Computed values

## KPb2Cl5 (I4/mcm), at 3 GPa
PET-OMAD-S (machine-learned potential) results
volume: 24 Å^3/atom
measured: KPb2Cl5 (P21/c) at ambient pressure: volume = 27.44 Å³/atom (diffraction)

## Y$_{2}$BiTaO$_{7}$ (Imma)
GGA-PBE results
E$_{form}$: -2.8 eV atom⁻¹

## KCuO (I4/mmm)
GGA-PBEsol results
remark: doubtful
direction-averaged hole mass m$_{h}$ (harmonic mean): 4.148 m_e

## CrPAs (C2/m), shear strain of +4.5% between the [010] and [001] directions
SevenNet-l3i5 (machine-learned potential) results
strain energy per atom: 4.957 meV per atom
shear stress σ$_{s}$: 2.473 GPa

## Ru$_{3}$Co$_{3}$Al$_{2}$ (P$\bar{6}$m2)
revPBE results
computed E$_{g}$: 0.0 eV

## KNa$_{2}$VO$_{3}$ (Pnma)
r²SCAN results
highest spin moment of any atom: 1.720 μB

## stannite-type Cu$_{2}$HgGeS$_{4}$
GGA-PBEsol results
remark: without LO-TO splitting
maximum zone-center phonon frequency (no LO-TO splitting): 367 cm⁻¹

## KGe$_{3}$P$_{3}$ (Pmc2$_{1}$), +2.4% (001) biaxial strain, out-of-plane dimension fixed
PET-MAD-S 1.6+D3(BJ) (machine-learned potential) results
strain energy per atom: 7.071 meV per atom
average in-plane stress (tensile positive): 1.764 GPa

## Mg3CTe (Pm-3m), +2.4% biaxial strain in the (001) plane, other dimensions held
GGA-PBEsol results
average distance from each atom to its closest neighbor: 2.444 Å
shortest Mg–neighbor distance in the first coordination shell: 2.230 Å
maximum distance from Mg to its first-shell neighbors: 2.283 Å

## HgZnIn$_{4}$O$_{8}$ (F$\bar{4}$3m)
SevenNet-0 (machine-learned potential) results
remark: without LO-TO splitting
maximum zone-center phonon frequency (no LO-TO splitting): 562 cm⁻¹

## MnGa (Pm$\bar{3}$m)
GGA-PBE results
computed E$_{g}$: 0.0 eV

## BaMnSb$_{2}$ (I4/mmm), ε_[110] = -1.5%, uniaxial
MACE-MPA-0 (machine-learned potential) results
strain energy per atom: 1.179 meV per atom
applied uniaxial stress (σ > 0 for tension): -0.833 GPa

## Bi2Sb2Se3Te3 (R3m)
PBE+D3 results
remark: doubtful: the gap is so narrow that the bands may be inverted
direction-averaged hole mass m$_{h}$ (harmonic mean): 0.127 m_e

## Cu4NH (P-43m), +1.2% biaxial strain in the (001) plane
GGA-PBEsol results
ρ: 7.004 g/cc
average distance from each atom to its closest neighbor: 1.659 Å
shortest N–neighbor distance in the first coordination shell: 1.839 Å
maximum distance from N to its first-shell neighbors: 1.839 Å
out-of-plane strain normal to (001): -2.068 %

## InGaAsSb (R3m)
DFT-LDA results
volume: 28 Å^3/atom

## rosiaite-type strontium metaantimonate, under biaxial strain of +3% in the (0001) plane
CHGNet 0.3.0 (machine-learned potential) results
strain energy per atom: 15.22 meV per atom
average in-plane stress (tensile positive): 5.193 GPa

## SrAl6ZrO12 (C2), -3% biaxial strain in the (100) plane, other dimensions held
GGA-PBE results
average electron effective mass: 2.48 m_e

## MnFeSi4 (I422)
MACE-MPA-0 (machine-learned potential) results
remark: without LO-TO splitting
maximum zone-center phonon frequency (no LO-TO splitting): 340 cm⁻¹

## ordered Si$_{0.5}$Ge$_{0.5}$O$_{2}$ (Cmmm)
GGA-PBE results
static dielectric constant: 13

## SnSi$_{2}$O$_{6}$ (C2), ε_[001] = +1%, uniaxial
rigid-ion Morse (force field) results
strain energy per atom: 0.235 meV per atom
applied uniaxial stress (σ > 0 for tension): 0.516 GPa

## ZrNbN$_{2}$ (P4/mmm), ε_[110] = -2%, uniaxial
GGA-PBE results
cell parameter a: 3.160 Å
unit-cell parameter c: 4.527 Å
ρ: 7.793 g/cc
average distance from each atom to its closest neighbor: 2.209 Å
shortest Zr–neighbor distance in the first coordination shell: 2.209 Å
maximum distance from Zr to its first-shell neighbors: 2.263 Å

## Al$_{2}$B$_{4}$N$_{5}$As (P$\bar{3}$m1), cell parameters taken from Al$_{2}$B$_{4}$N$_{5}$P
PBE+D3(BJ) results
average distance from each atom to its closest neighbor: 1.808 Å
mean distance between the arsenic site and the 12 closest atoms: 2.772 Å

## CuZnSn$_{2}$O$_{6}$ (R3)
HSE results
magnetic moment: 0.1 Bohr magnetons per atom

## Hf$_{3}$Ti$_{3}$AuAl$_{2}$ (Amm2)
GGA-PBE results
E$_{form}$: -0.3 eV atom⁻¹

## Hf$_{3}$Ge$_{2}$ (P4/mbm), under biaxial strain of -2% in the (110) plane
r²SCAN results
cell parameter a: 7.099 Å
unit-cell parameter c: 3.628 Å
ρ: 12.37 g/cc
average distance from each atom to its closest neighbor: 2.678 Å
shortest Ge–neighbor distance in the first coordination shell: 2.568 Å
maximum distance from Ge to its first-shell neighbors: 2.825 Å
measured: unstrained Hf3Ge2 (U3Si2 type, P4/mbm): a = 7.06, c = 3.72 Å

## CdMnO2 (R-3m), +0.75% biaxial strain in the (0001) plane
GGA-PBE results
remark: not the ground state
volume: 12 Å^3/atom

## RuCoSi$_{4}$ (R$\bar{3}$m), at a pressure of 3 GPa
PET-OMat-S (machine-learned potential) results
volume: 14 Å^3/atom

## InAlPAs (Pmm2), -4.5% (001) biaxial strain, out-of-plane dimension fixed
GGA-PBEsol results
computed E$_{g}$: 0.7 eV

## Ga8Se7S (P3m1), -3.6% biaxial strain in the (0001) plane, other dimensions held
TASK results
computed lowest direct bandgap: 2.854 eV

## Mn3AgN (P-4m2, #115), +1% biaxial strain in the (001) plane
GGA-PBEsol results
density of electronic states g(E) within roughly 0.4 eV on either side of the Fermi level: 0.826 states/eV per atom
highest spin moment of any atom: 2.975 μB
strain energy per atom: 1.858 meV per atom
average in-plane stress (tensile positive): 2.723 GPa
measured: unstrained Mn3AgN (Pm-3m): ordered moment = 3.1 μB (for Mn, at 4.2 K)

## TiAs (titanium monoarsenide) (Fm$\bar{3}$m)
DFT-LDA results
volume: 16 Å^3/atom

## ordered Mg$_{0.5}$Zn$_{0.5}$O (Pmmn)
r²SCAN results
direction-averaged hole mass m$_{h}$ (harmonic mean): 1.345 m_e